Computed values

According to BLYP, Ir₇Ru (space group Fm3̄m) has an E_form of -0.02 eV per atom.

According to PBEsol, PbGe4S2Se3 (space group R3m) (remark: without LO-TO splitting) has a maximum zone-center phonon frequency (no LO-TO splitting) of 241 cm⁻¹.

At the mBJ level, Na2ThAs2 (space group P-3m1) shows a directionally averaged hole effective mass (harmonic mean) of 1.209 m0.

At the r2SCAN level, YLiTe₂ (space group P3m1) shows a me* of 0.65 m0.

According to r2SCAN, Cd₄Mg₂SeSTe₄ (space group C2) has a bulk modulus B of 49 GPa.

At the r²SCAN+D3(BJ) level, TaInO₄ (space group C2/m) (+1.5% uniaxial strain along [010]) shows a computed E_gap of 4.17 eV.

At the PET-MAD-S 1.6 (machine-learned potential) level, ZrNbC (space group P3m1) shows a mean atomic volume of 15.6 Å^3/atom.

According to PBEsol, Pt₂YCa (space group P4/mmm) has a lowest zone-center optical phonon frequency (negative if imaginary) of 74.09 cm⁻¹.

According to r2SCAN, Al₂Cr₃MnB₄ (space group Cm) has an E_form of -0.39 eV per atom.

At the PBEsol level, In₆P₅Sb (space group C222) shows a polycrystalline transverse sound velocity of 2.431 km s⁻¹ and a θD^el of 270.1 K.

At the PBEsol level, In₂AlCo₅ (space group I4/mmm) (remark: doubtful: the cell and its end members may not have kept one structure) shows an energy of mixing ΔE_mix (reference states: Co₅Al₃ and Co₅In₃, both in space group Im3̄m) of 51.27 meV atom⁻¹.

Measurements on Mg2Si (Fm-3m) at ambient pressure find a highest zone-centre phonon of 267 cm⁻¹ (at 300 K). According to r2SCAN, Mg₂Si (space group Fm3̄m) (at 3 GPa) (remark: without LO-TO splitting) has a maximum zone-center phonon frequency (no LO-TO splitting) of 311 cm⁻¹.

According to BEEF-vdW, Zn₆AuCu₂Nb₃ (space group Cmmm) has a mean atomic volume of 15.5 Å^3/atom.

At the mBEEF level, BiAuCsRb (space group Ama2) shows a me* of 0.24 m0.

According to r2SCAN, Li6OTe2 (space group Fm-3m) has a me* of 0.39 m0.

According to HSE06, B₃AlAsSb₃ (space group R3m) has a N(E) within ~0.2 eV of EF of 0.107 states/eV per atom.